Calculated properties

We ran PBEsol on LaZn2Ga2 (space group I4/mmm) (compare: mixture) and found that its electronic band gap from the PBE functional revised for solids (PBEsol) is 0.00 eV.
We ran PBEsol on Ca2SiB7 (space group Pmc21) (compare: mixture) and found that its electronic band gap from the PBE functional revised for solids (PBEsol) is 0.00 eV.
We ran PBEsol on LiCuO2 (space group C2/m) (compare: structure) and found that its electronic band gap from the PBE functional revised for solids (PBEsol) is 0.33 eV.
Experimentally, NiAl (CsCl structure, Pm-3m) has a band gap of 0 eV (metallic, no gap). When NiAl (space group P213) (compare: structure) is calculated with PBEsol, the electronic band gap from the PBE functional revised for solids (PBEsol) is 0.00 eV.
When InHf2NbO8 (space group P1) (compare: mixture) is calculated with PBEsol, the electronic band gap from the PBE functional revised for solids (PBEsol) is 2.83 eV.
We ran PBEsol on Ba6Dy3GaO12 (space group P2/c) (compare: mixture) (remark: 4f levels left out) and found that its electronic band gap from the PBE functional revised for solids (PBEsol) is 3.23 eV.
We ran PBEsol on RbLiMgI4 (space group I-4) (compare: mixture) and found that its electronic band gap from the PBE functional revised for solids (PBEsol) is 3.71 eV.
When YRhGe (space group Pnma) (compare: elements) is calculated with PBEsol, the electronic band gap from the PBE functional revised for solids (PBEsol) is 0.00 eV.
In experiments on Zr5Sb3 (P63/mcm), the band gap is 0 eV (metallic, no gap). We ran PBEsol on Zr5Sb3 (space group P63/mcm) (compare: elements) and found that its electronic band gap from the PBE functional revised for solids (PBEsol) is 0.00 eV.
We ran PBEsol on La2O2I (space group P4/nmm) (compare: mixture) and found that its electronic band gap from the PBE functional revised for solids (PBEsol) is 0.00 eV.
We ran PBEsol on TmPd2Sb (space group Fm-3m) (compare: mixture) (remark: 4f levels left out) and found that its electronic band gap from the PBE functional revised for solids (PBEsol) is 0.00 eV.
When Na2WO4 (disodium tungstate) (space group Fd-3m) (compare: elements) is calculated with PBEsol, the electronic band gap from the PBE functional revised for solids (PBEsol) is 4.98 eV.
When WNiP (space group P-62m) (compare: mixture) is calculated with PBEsol, the electronic band gap from the PBE functional revised for solids (PBEsol) is 0.00 eV.
We ran PBEsol on Sr5Sm2O8 (space group P-3m1) (compare: mixture) (remark: 4f levels left out) and found that its electronic band gap from the PBE functional revised for solids (PBEsol) is 3.42 eV.
We ran PBEsol on Sr3Ta5O15 (space group P4/mmm) (compare: mixture) and found that its electronic band gap from the PBE functional revised for solids (PBEsol) is 0.00 eV.
When double perovskite Ba2ScNbO6 (compare: mixture) is calculated with PBEsol, the electronic band gap from the PBE functional revised for solids (PBEsol) is 2.76 eV.
When CaPb3Se4 (space group Pm-3m) (compare: mixture) is calculated with PBEsol, the electronic band gap from the PBE functional revised for solids (PBEsol) is 0.20 eV.
Experimentally, KClO4 (Pnma) has a band gap of 6.0 eV (approximate value). We ran PBEsol on barite-type potassium chlorate(VII) (compare: mixture) and found that its electronic band gap from the PBE functional revised for solids (PBEsol) is 5.80 eV.
We ran PBEsol on ZrSe2S (space group Pnma) (compare: elements) and found that its electronic band gap from the PBE functional revised for solids (PBEsol) is 0.41 eV.
We ran PBEsol on CsLi2Ba2MgF9 (space group P63/mmc) (compare: mixture) and found that its electronic band gap from the PBE functional revised for solids (PBEsol) is 6.84 eV.
Measurements on Pd2Si (P-62m) find a band gap of 0 eV (a metal, no gap). We ran PBEsol on hexagonal dipalladium silicide (compare: elements) and found that its electronic band gap from the PBE functional revised for solids (PBEsol) is 0.00 eV.
When BaMnON (space group P4/nmm) (compare: mixture) is calculated with PBEsol, the electronic band gap from the PBE functional revised for solids (PBEsol) is 0.43 eV.
When SmBi3 (space group Pm-3m) (compare: mixture) is calculated with PBEsol (remark: 4f levels left out), the electronic band gap from the PBE functional revised for solids (PBEsol) is 0.00 eV.
When WGe2 (tungsten digermanide) (space group I4/mmm) (compare: elements) is calculated with PBEsol, the electronic band gap from the PBE functional revised for solids (PBEsol) is 0.00 eV.
In the lab, LuFeO3 (Pnma) shows an optical gap of 2.06 eV (orthorhombic perovskite, powder, direct-transition Tauc fit, UV-vis absorbance). When orthorhombic LuFeO3 (space group Pnma) (compare: mixture) is calculated with PBEsol, the electronic band gap from the PBE functional revised for solids (PBEsol) is 0.37 eV.
When Y2Pt3Si (space group P-1) (compare: mixture) is calculated with PBEsol, the electronic band gap from the PBE functional revised for solids (PBEsol) is 0.00 eV.
We ran PBEsol on Sr2ThO4 (space group Pbam) (compare: mixture) and found that its electronic band gap from the PBE functional revised for solids (PBEsol) is 3.39 eV.
We ran PBEsol on BaBe(OH)4 (space group I4cm) (compare: mixture) and found that its electronic band gap from the PBE functional revised for solids (PBEsol) is 4.47 eV.
When NiBe (nickel beryllide) (space group Pm-3m) (compare: elements) is calculated with PBEsol, the electronic band gap from the PBE functional revised for solids (PBEsol) is 0.00 eV.
We ran PBEsol on WFe4Al3 (space group Im-3m) (compare: mixture) and found that its electronic band gap from the PBE functional revised for solids (PBEsol) is 0.00 eV.
When LaY2Ge6 (space group P-4m2) (compare: mixture) is calculated with PBEsol, the electronic band gap from the PBE functional revised for solids (PBEsol) is 0.00 eV.